Calculated properties

crystal & symmetry & lab value & functional & cell volume per atom [Å³/atom] \\
\hline
CsLiTeCl6 & P312 & - & r²SCAN & 33.6 \\
trigonal Sr3SSe2 & P-3m1 & - & r2SCAN+D3(BJ)-ATM & 29.3 \\
SrIn5 & Cmmm & - & r²SCAN & 27.7 \\
orthorhombic Sn2Se3Te & Pmn2_1 & - & r2SCAN+D3(BJ) & 27.8 \\
rhombohedral CdSnSeTe & R3m & - & r2SCAN+D3(BJ) & 33.4 \\
orthorhombic Ag2HgSiS4 & Pmn2_1 & - & MACE-MPA-0 (machine-learned potential) & 23.2 \\
ScCr3W2 & Cm & - & PET-OMat-S (machine-learned potential) & 14.5 \\
Zr3PtRhPdAlIn2 & Pm & - & MS-B86bl & 18.6 \\
orthorhombic SrZnSb2 & Pnma & volume 28.08 Å³/atom (diffraction) & r²SCAN & 28.2 \\
Co2Pt2Ni5 & C2/m & - & r²SCAN & 11.8 \\
Ba6Mg6AsP5H6 & P31m & - & PBEsol & 20.4 \\
monoclinic LaYTaNbO8 & C2 & - & PBEsol & 12.8 \\
orthorhombic PbSiC2 & Amm2 & - & PBEsol & 15.3 \\
V3N5 & Cmcm & - & MACE-MPA-0 (machine-learned potential) & 10.4 \\
monoclinic BeCdSn2As4 & C2 & - & PET-OMAD-S (machine-learned potential) & 24.8 \\
Ba3SrTiCoO8 & Amm2 & - & PET-OMat-S (machine-learned potential) & 15.0 \\
monoclinic MoWB4 & Cm & - & PBEsol & 9.0 \\
rhombohedral lead metastannate & R-3c & PbSnO3 (Fd-3m): volume 15.39 Å³/atom (diffraction) & PET-MAD-S 1.6 (machine-learned potential) & 13.5 \\
monoclinic Cu5Pd3Sn3 & Cm & - & PET-OMat-S (machine-learned potential) & 15.5 \\
monoclinic Al3Ga3S6TeSe2 & Cm & - & HSE06 & 23.8 \\
monoclinic Zn4SeTeS2 & Cm & - & r²SCAN & 22.3 \\
rhombohedral Na3Bi3ZrS8 & R-3m & - & PBEsol & 24.4 \\
orthorhombic Zr3VMo2Ge4 & Amm2 & - & PBEsol & 16.7 \\
triclinic Mn2Fe7Co & P1 & - & MACE-MPA-0 (machine-learned potential) & 11.6 \\